Computed values

## As1 B1 Ga1 Sb1 (space group R3m, No. 160)
DFT (PBE) results
volume per atom: 21.1 Å³ per atom

## ZnTe (zinc telluride), biaxially strained by +1.6% in the (001) plane
Stillinger-Weber (force field) results
remark: without LO-TO splitting
top zone-centre optical mode: 278 1/cm
experiment: unstrained ZnTe (zinc blende, F-43m): highest zone-centre phonon = 177 cm⁻¹ (single crystal, 300 K, off-resonance Raman)

## KLiS (space group F-43m)
DFT-LDA results
remark: doubtful: the cell and its end members may not have kept one structure
alloy formation enthalpy from the Fm-3m parent compounds Li2S and K2S: 243.0 meV atom⁻¹

## antifluorite sodium selenide, biaxially strained by -0.5% in the (111) plane
PET-OMAD-S (machine-learned potential) results
volume per atom: 25.8 Å³ per atom
experiment: unstrained Na2Se (Fm-3m): volume = 26.31 Å³/atom (diffraction)

## cubic barium chloride
DFT (PBEsol) results
lowest zone-centre optic mode frequency (negative when imaginary): 132.2 1/cm
mean phonon thermal conductivity κph at a temperature of 300 K: 3.270 W/(m K)
κl,avg (300 K, no isotope scattering): 3.304 W/(m K)

## B2 N1 P1 (space group I-42d, No. 122)
GFN1-xTB (tight binding) results
remark: without LO-TO splitting
top zone-centre optical mode: 897 1/cm

## cubic perovskite CsCaF3 (space group Pm-3m)
GW (G0W0@PBEsol) results
computed minimum direct band gap: 10.45 eV

## cubic boron arsenide, biaxially strained by +1.5% in the (001) plane
PBE+D3 results
strain energy per atom: 5.606 meV atom⁻¹
mean in-plane stress σ∥ (positive = tensile): 4.300 GPa

## B2 ruthenium aluminide
DFT (PBEsol) results
density ρ: 8.066 g/cc
average distance from each atom to its closest neighbor: 2.577 angstrom
length of lattice vector a: 2.976 angstrom
⟨d⟩ from the Ru site to its 8 NNs: 2.577 angstrom
experiment: density = 7.87 g/cm³ (CsCl type (B2), theoretical density), a = 2.992 Å (quoted from Fleischer et al.)

## LiPN2 (space group I-42d)
DFT (r2SCAN) results
directionally averaged hole effective mass (harmonic mean): 1.220 m₀

## NaCl-type strontium oxide, under biaxial strain of +1% in the (111) plane, other dimensions fixed
PBEsol+D3(BJ) results
directionally averaged hole effective mass (harmonic mean): 0.816 m₀
strain energy per atom: 2.281 meV atom⁻¹
mean in-plane stress σ∥ (positive = tensile): 2.309 GPa

## Al1 N2 Y1 (space group P3m1, No. 156), under biaxial strain of +2% in the (0001) plane, other dimensions fixed
rSCAN results
me*: 0.25 m₀

## Cs2 Hg1 O2 (space group I4/mmm, No. 139)
PBE0@PBE results
computed minimum direct band gap: 4.535 eV

## Al2 As3 B1 (space group I-4m2, No. 119)
PET-OMat-S (machine-learned potential) results
volume per atom: 20.2 Å³ per atom

## MgZnSe2 (space group R-3m), -2.4% uniaxial strain along [0001]
DFT (PBEsol) results
average lateral strain: 0.578 %

## Ga2 La1 Pd2 (space group I4/mmm, No. 139)
PET-OMAD-S (machine-learned potential) results
remark: doubtful: it relaxed to a cell whose proportions differ from the given one's by over 8%; without LO-TO splitting
top zone-centre optical mode: 202 1/cm

## Al1 B6 Ti2 (space group R-3m, No. 166)
PET-OMAD-S (machine-learned potential) results
volume per atom: 8.4 Å³ per atom

## Al1 B2 N2 P1 (space group I-4m2, No. 119)
DFT (PBE) results
remark: doubtful: it includes the strain energy of another functional's geometry
enthalpy of formation: -0.55 eV per atom

## Ru3 Ti1 (space group I4/mmm, No. 139)
PET-OMAD-S (machine-learned potential) results
volume per atom: 13.8 Å³ per atom

## C1 N1 Na1 O1 (space group R3m, No. 160), biaxially strained by -0.75% in the (0001) plane
DFT (r2SCAN) results
me*: 0.62 m₀

## Cu (copper)
DFT (PBE) results
volume per atom: 12.0 Å³ per atom
experiment: volume = 11.81 Å³/atom (diffraction)

## Be1 Cd2 Se3 (space group I-4m2, No. 119)
DFT (PBEsol) results
enthalpy of formation: -0.57 eV per atom

## Mg3Bi2 (space group C2/m)
PET-OMAD-S (machine-learned potential) results
volume per atom: 27.6 Å³ per atom

## Ge1 Si1 (space group P-6m2, No. 187)
SevenNet-l3i5 (machine-learned potential) results
volume per atom: 22.0 Å³ per atom

## CaMoO4 (calcium molybdate) (space group I4_1/amd, No. 141), in the CaCrO4 lattice
DFT (PBEsol) results
me*: 1.03 m₀

## Ga1 In1 N3 Sc1 (space group P3m1, No. 156)
hybrid DFT (HSE06) results
computed minimum direct band gap: 2.979 eV

## zinc blende silicon carbide, shear strain of +3.6% between the [001] and [110] directions
GFN1-xTB (tight binding) results
computed minimum direct band gap: 3.680 eV
experiment: unstrained SiC (3C, F-43m): smallest direct gap = 6.0 eV (298 K)

## epsilon-Ti2N (space group P42/mnm)
DFT (PBEsol) results
room-temperature resistivity: 21.0 uOhm cm

## Al1 Pt1 (space group R-3m, No. 166)
DFT (PBEsol) results
in-plane ρ0 × λ (⊥ c): 13.56 10⁻¹⁶ Ω m²
ρ0λ along c: 7.344 10⁻¹⁶ Ω m²

## δ′-niobium nitride (space group P6_3/mmc, No. 194)
DFT (PBEsol) results
phonon-limited in-plane resistivity ρab at 300 K: 15.83 uOhm cm
c-axis electron-phonon resistivity at 300 K: 12.93 uOhm cm
dimensionless electron–phonon coupling λel-ph: 0.187
electron mean free path (EMFP) at 300 K: 15.46 nm
experiment: NbN (fcc, Fm-3m): resistivity = 78 μΩ cm; NbN (phase not stated): resistivity = 78 μΩ cm, electron–phonon coupling constant = 0.95 (femtosecond pump-probe reflectivity)

## Mg2 Na1 (space group Cmcm, No. 63)
PET-OMAD-S (machine-learned potential) results
VRH shear modulus G: 10.61 GPa
E_VRH: 27.48 GPa
maximum phonon frequency at Γ (simulation cell): 219.8 1/cm
ΔH_mix from the P63/mmc end members Na and Mg: 82.91 meV atom⁻¹
polycrystalline Poisson's ratio ν (Hill average): 0.295
polycrystalline longitudinal elastic wave velocity vl: 4.838 km/s

## Na1 Zn2 (space group Fd-3m, No. 227)
DFT (PBEsol) results
density of states within about 0.2 eV of the Fermi energy: 0.310 states/eV per atom